First-principles data

| Compound | Symmetry | Case | Functional | Result | lab value |
|---|---|---|---|---|---|
| Ag | Fm-3m | - | AM05 | bulk modulus 115 GPa | bulk modulus = 101 GPa |
| Al3PAs2 | I-4m2 | +2.25% uniaxial strain along [100] | PBE+D3(BJ) | energy relative to the unstrained cell 3.872 meV/atom; uniaxial stress, positive in tension 2.486 GPa | - |